NiCoPd2Sb8 [P-1], biaxial ε∥ = +1.5%, (001) plane by r2SCAN+rVV10 => volume per atom 21.8 A^3/atom
SrP [Fm-3m] by PET-OMAD-S (machine-learned potential) => volume per atom 28.9 A^3/atom [experiment: SrP (P-62m): volume 28.14 Å³/atom (diffraction)]